Simulation summary

Crystal  Space group  Case  Functional  Remark  Result  experimental value
β-Si3N4  -  C(Si)–Mg(Si) complex  HSE  some electrons of C_Si–Mg_Si(-4) may be the host's own; C_Si–Mg_Si(-4) may not be converged; shallow levels aren't counted  min. stable charge state -4 e  -
PdNa2S2  No. 36  V(Na)× center, site 4a at 0 0.07 0, Na-rich  r²SCAN  -  formation energy of the unrelaxed defect 2.88 eV  -
zircon-type ZrSiO4  -  Al(Si) center  r2SCAN with HSE06 band edges  further charges may be stable  ZPL (e⁻ capture at q = 0) 5.42 eV; Franck–Condon shift for electron capture at charge 0 1.14 eV; mean phonon energy ħω for electron capture at q = 0 63 meV; lower-bound estimate of the Huang–Rhys parameter S for electron trapping in charge state 0 18.3; classical electron capture barrier for charge state 0 4.00 eV; emission peak energy for radiative electron capture in charge state 0 4.28 eV  -
Ag6SiO8Se  No. 141  Cl(O) center, site 16h at 0 0.06 0.82, in equilibrium with the phases into which the crystal would decompose  r2SCAN with HSE06 band edges  -  defect formation energy at mid-gap 2.22 eV  -
BiInPd2Hf2  No. 122  (101) surface, outermost layer HfBi, subsurface Pd and HfIn, from the bulk band edges  HSE  -  ionization potential 4.12 eV  -
Sc2RuAl3  P63/mmc  dilute Sr solute  r²SCAN  it replaces Sc  ΔH_sol at saturation 1.27 eV; volume change 11.6 Å³ per solute atom  -
Ga5P3Se3  No. 25  Mg(Ga) center, site 2g at 0 0.34 0.01  r2SCAN with HSE06 band edges  further charges may be stable  charge-state transition level (−/0) referenced to the VBM 0.54 eV; charge-state transition level (−/0) under the CBM 1.05 eV  -
SrCu2B2O6  No. 121  -  r²SCAN  -  atomic volume 12.3 Å3/atom  volume = 12.21 Å³/atom (100 K, diffraction)
wurtzite GaN  -  Ti interstitial migration, +3 charge state, unpaired electrons: 1  RPA+ on r2SCAN's orbitals  this method missed its lab check  diffusion barrier in the (0 0 1) plane 2.06 eV  -
bixbyite In2O3  -  Zr(In)–F(i) complex  r²SCAN  F_i can rearrange into a lower defect  binding energy of the complex (energy cost of separating the pair) for Zr(In)• + F(i)× → (Zr(In)-F(i))• 0.49 eV; binding energy of the complex (energy cost of separating the pair) for Zr(In)• + F(i)′ → (Zr(In)-F(i))× 0.76 eV  -
Hg2AgBS4  No. 31  Ag(Hg) center  r2SCAN with HSE06 band edges  -  charge-state transition level (−/+) referenced to the VBM 0.37 eV; charge-state transition level (−/+) under the CBM 1.27 eV  -
M-YTaO4  C2/c  Ta on Y's site  HSE  -  charge-state transition level (+/2+) referenced to the VBM 3.89 eV; charge-state transition level (+/2+) under the CBM 1.83 eV  -
RhTe  No. 194  single manganese impurity atom  r²SCAN  it replaces Te  ΔH_sol at saturation 0.36 eV; volume change -7.9 Å³ per solute atom; solute magnetic moment 4.2 μB  -
bixbyite Lu2O3  -  V(O) center, in the growth that favours it most  r2SCAN with HSE06 band edges  -  defect formation energy at mid-gap -0.75 eV  -
SnBeAg2Se4  No. 82  Sb(Sn) center  r2SCAN+rVV10 with HSE06 band edges  -  charge-state transition level (0/+) referenced to the VBM 0.82 eV; charge-state transition level (0/+) under the CBM 0.61 eV; charge-state transition level (−/0) referenced to the VBM 1.26 eV; charge-state transition level (−/0) under the CBM 0.18 eV  -
FeTi2O5  Cmcm  (001) surface, ending in FeO over O, from the bulk band edges  r2SCAN+U  -  electron affinity χ 2.65 eV  -